First-principles data

## TlNiAlF<sub>6</sub> (space group P312, #149), under biaxial strain of +2.4% in the (0001) plane
PBEsol+U results
average volume per atom: 15.4 Å³ per atom

## La<sub>2</sub>NiAl<sub>4</sub>Ge<sub>2</sub> (space group I4/mmm, #139)
vdW-DF2 results
DOS within ~0.2 eV of E<sub>F</sub>: 0.525 states/eV per atom

## Li<sub>3</sub>NbO<sub>4</sub> (space group P2/c, #13)
SOGGA11 results
remark: doubtful
directionally averaged hole effective mass (harmonic mean): 1.958 mₑ

## SnC2N2Se2 (space group P-1)
evGW0@r²SCAN results
calculated energy gap: 3.62 eV

## Ba<sub>4</sub>CuAuSb<sub>2</sub> (space group P4/mmm, #123)
r2SCAN results
directionally averaged hole effective mass (harmonic mean): 0.171 mₑ

## Ti5Al2C3 (space group R-3m), +1% biaxial strain in the (11-20) plane
r2SCAN results
lattice parameter a: 3.084 Å
c-axis lattice parameter: 49.01 Å
density: 4.093 g/cm3
average nearest-neighbor distance: 2.263 Å
shortest Ti–neighbor distance in the first coordination shell: 2.071 Å
d<sub>max</sub> from Ti to its first coordination shell: 2.211 Å
experiment: unstrained Ti5Al2C3 (R-3m): a = 3.064, c = 48.23 Å (powder, X-ray diffraction)

## CsRbNiC<sub>2</sub> (space group P-6m2, #187)
PBEsol results
remark: doubtful
directionally averaged hole effective mass (harmonic mean): 0.380 mₑ

## Sn<sub>3</sub>SeTe<sub>2</sub> (space group I4/mmm, #139), +1% strain applied along the [001] axis
PET-MAD-S 1.6 (machine-learned potential) results
energy relative to the unstrained structure: 0.973 meV per atom
uniaxial stress (tension positive): 0.984 GPa

## Gd2S3-type Y2O3 (space group Pnma)
HSE06 results
calculated energy gap: 4.29 eV
experiment: Y2O3 (Ia-3): band gap = 5.6 eV (approximate value)

## C<sub>4</sub>H<sub>6</sub>N<sub>6</sub>O<sub>3</sub> (space group C2/c, #15), under biaxial strain of -1.2% in the (001) plane
HSE06+D3 results
lattice parameter a: 12.60 Å
unit-cell edge length b: 8.628 Å
c-axis lattice parameter: 7.166 Å
density: 1.696 g/cm3
average nearest-neighbor distance: 1.144 Å
shortest O–neighbor distance in the first coordination shell: 0.993 Å
experiment: C4H6N6O3 (C2/c): a = 12.844, b = 8.919, c = 6.988 Å (100 K, X-ray diffraction, on the paper's own axes)

## YPtP (space group P-6m2, #187)
PET-OMat-S (machine-learned potential) results
elastic constant C<sub>44</sub>: 54.32 GPa
Hill-averaged Poisson ratio: 0.329
longitudinal sound velocity v<sub>l</sub> (polycrystalline): 4.549 km s⁻¹
isotropic aggregate V<sub>S</sub>: 2.296 km s⁻¹
Debye temperature Θ<sub>D</sub> from the average sound velocity: 286.4 K

## Hf<sub>2</sub>Zr<sub>2</sub>S<sub>5</sub>Se<sub>3</sub> (space group Pm, #6)
PET-OMAD-S+D3(BJ) (machine-learned potential) results
average volume per atom: 21.2 Å³ per atom

## In<sub>2</sub>Fe<sub>2</sub>SbTe<sub>3</sub> (space group Imm2, #44)
PET-OMat-S (machine-learned potential) results
remark: without LO-TO splitting
top zone-centre optical mode: 202 cm⁻¹

## K2NiF4-type Ca<sub>2</sub>SiO<sub>4</sub>, pressurized to 8 GPa
HSE06 results
lattice parameter a: 3.517 Å
c-axis lattice parameter: 11.51 Å
density: 4.018 g/cm3
average nearest-neighbor distance: 1.915 Å
shortest Si–neighbor distance in the first coordination shell: 1.758 Å
d<sub>max</sub> from Si to its first coordination shell: 1.797 Å
experiment: Ca2SiO4 (K2NiF4 type, I4/mmm): a = 3.564, c = 11.66 Å (synthesized at 22-26 GPa, powder X-ray diffraction); Ca2SiO4 (larnite, β, P21/c) at ambient pressure: density = 3.338 g/cm³ (298 K, X-ray diffraction)

## TaSi<sub>5</sub>CGe<sub>5</sub> (space group P3m1, #156)
PET-OMAD-S (machine-learned potential) results
Hill-averaged shear modulus G<sub>H</sub>: 33.56 GPa
Hill-averaged Young's modulus: 88.91 GPa
elastic constant C<sub>11</sub>: 116.6 GPa
elastic constant C<sub>12</sub>: 46.39 GPa
elastic constant C<sub>13</sub>: 67.32 GPa
elastic constant C<sub>33</sub>: 204.2 GPa

## Cs<sub>5</sub>AuAsP (space group R-3m, #166), R-3m atomic arrangement with 0% mixed pairs
HSE06 results
calculated energy gap: 1.43 eV